Q: What does DFT-HSE06 give for CuIMnSe [#24]?
A: The theoretical band gap is 2.56 eV.

When Ti2Co (Fd-3m) is measured, the band gap is 0 eV (a metal, no gap).
Task: estimate the DFT-PBEsol result for Ti2Co [I4/mcm].
Answer: theoretical band gap 0.00 eV

Task: estimate the DFT-r2SCAN result for Cu3Ti2 [#139].
Answer: theoretical band gap 0.00 eV

Q: What does DFT-HSE06 give for Ba3Ag3Sb2As [R32]?
A: The theoretical band gap is 0.45 eV.

Task: estimate the DFT-HSE06 result for Cl6HgRe [#149].
Answer: theoretical band gap 2.48 eV

Q: What does HSEsol give for AgI5Li4 [#87]?
A: The theoretical band gap is 3.35 eV.

Task: estimate the DFT-r2SCAN result for LaLi2 [#227].
Answer: theoretical band gap 0.00 eV

Task: estimate the DFT-PBE result for CFe3Li [#221].
Answer: theoretical band gap 0.00 eV